Computed values

RbMnBiCl6 (space group P312) (on the lattice of CsMnBiCl6) was studied in DFT (r2SCAN), where its highest spin moment of any atom equals 4.541 μB.

Within hybrid DFT (HSE06), orthorhombic Sr2Fe3O5 (space group Cmmm) (spins ferromagnetic) is found to have a highest spin moment of any atom of 3.677 μB.

Within rSCAN, cubic NaAgMnH6 (space group F-43m) is found to have a highest spin moment of any atom of 2.938 μB.

MnC2N2S2 (space group C2/m) (spins up-up-down) was studied in rev-vdW-DF2, where its highest spin moment of any atom equals 4.230 μB and its energy relative to the solution from a ferromagnetic initial guess equals -78.96 meV per Mn atom. In the lab, MnC2N2S2 (C2/m) shows an ordered moment of 4.02 μB (for Mn, 1.5 K, neutron powder diffraction).

rhombohedral PdNiF6 (space group R-3) (spins up-down-up-down) was studied in hybrid DFT (HSE06), where its highest spin moment of any atom equals 1.753 μB and its energy relative to the FM-initialized state equals 1.163 meV per Ni atom.

MnF6 (space group R-3) was studied in GAM, where its highest spin moment of any atom equals 1.342 μB.

Within PBEsol+SOC, tetragonal ordered CeSeBr0.5Cl0.5 (space group P-4m2) (+2% uniaxial strain along [001], other dimensions held) is found to have a highest spin moment of any atom of 0.878 μB and a highest atom-resolved orbital moment mL in absolute value of 1.082 μB.

Within optB86b-vdW+U, tetragonal GdAgOS (space group P4/nmm) is found to have a highest spin moment of any atom of 6.844 μB.

Within hybrid DFT (HSE06), rhombohedral MnPb3O8 (space group R-3m) is found to have a highest spin moment of any atom of 3.156 μB.

orthorhombic MnGe3S4 (space group Pmmm) was studied in MS2 (remark: not the ground state), where its highest spin moment of any atom equals 4.386 μB.

Within hybrid DFT (HSE06), cubic Cs2KVBr6 (space group Fm-3m) (spins alternating (001) planes) is found to have a highest spin moment of any atom of 1.928 μB.

rhombohedral MgLa2MnO6 (space group R-3) was studied in vdW-DF-cx, where its highest spin moment of any atom equals 2.540 μB.

orthorhombic La2CuN3 (space group Immm) was studied in hybrid DFT (HSE06), where its highest spin moment of any atom equals 0.117 μB.

trigonal Cs2LiCrBr6 (space group P-3m1) (spins up-up-down) was studied in DFT (PBEsol), where its highest spin moment of any atom equals 2.881 μB and its magnetic energy difference ΔE vs. the FM-start calculation equals -0.858 meV per Cr atom.

Within DFT (PBEsol), C4H24Cl2N8NiO8Se4 (space group P-1) is found to have a highest spin moment of any atom of 1.507 μB.

RbOsBr6 (space group R-3m) (at 1 GPa) was studied in DFT-LDA, where its highest spin moment of any atom equals 1.325 μB.

Ni2VPO7 (space group Cm) (spins parallel) was studied in hybrid DFT (HSE06), where its highest spin moment of any atom equals 1.739 μB.

Within HSEsol, tetragonal CsRbRhCl4Br2 (space group I-4m2) is found to have a highest spin moment of any atom of 0.562 μB.

orthorhombic VTe (space group Cmcm) was studied in hybrid DFT (HSE06), where its highest spin moment of any atom equals 2.435 μB.

Within hybrid DFT (HSE06), trigonal VMo2Se2Te4 (space group P3m1) is found to have a highest spin moment of any atom of 1.501 μB.

tetragonal C4H12Cl2CuN20 (space group P4nc) was studied in PBEsol+D3(BJ), where its highest spin moment of any atom equals 0.600 μB.

rutile NiF2 (space group P42/mnm) was studied in DFT (r2SCAN), where its highest spin moment of any atom equals 1.739 μB. Measurements on NiF2 (P42/mnm) find an ordered moment of 2 μB (rutile, for Ni).

rhombohedral MnGe3Te4 (space group R-3m) was studied in DFT-LDA, where its highest spin moment of any atom equals 0.063 μB.

Within hybrid DFT (HSE06), rhombohedral FeCuAs2O6 (space group R3) (remark: doubtful) is found to have a highest spin moment of any atom of 3.908 μB.

Within DFT (r2SCAN), orthorhombic CaFeOS (space group Cmc21) is found to have a highest spin moment of any atom of 3.322 μB.

CuCr4AlSe8 (space group F-43m) (-1% uniaxial strain along [110]) was studied in DFT-LDA, where its highest spin moment of any atom equals 3.250 μB.

tetragonal Cs2MoBr5I (space group I4mm) (-1.5% biaxial strain in the (001) plane) was studied in hybrid DFT (HSE06) (remark: doubtful: the run may have ended in a false, metastable or unconverged electronic or spin state), where its highest spin moment of any atom equals 1.862 μB.

orthorhombic BaCu3O4 (space group Cmmm) was studied in r2SCAN-L (remark: doubtful), where its highest spin moment of any atom equals 0.476 μB.

Within r2SCANh, Na2MnF6 (space group P-31m) (spins alternating (0001) planes) is found to have a highest spin moment of any atom of 2.620 μB and an energy referenced to the solution from a ferromagnetic initial guess of -0.18 meV per Mn atom.

Within PBEsol+SOC, K2MnBr4 (space group I4/mmm) (remark: not the ground state) is found to have a highest spin moment of any atom of 4.416 μB and a highest atom-resolved orbital moment mL in absolute value of 0.007 μB.

Within r2SCAN+rVV10+SOC, triclinic C10H22MnN4O16P4 (space group P-1) (at 2.5 GPa) is found to have a highest spin moment of any atom of 4.567 μB and a highest atom-resolved orbital moment mL in absolute value of 0.001 μB.

MnB2GeO6 (space group R-3) (spins ferromagnetic) was studied in optB88-vdW, where its highest spin moment of any atom equals 4.548 μB.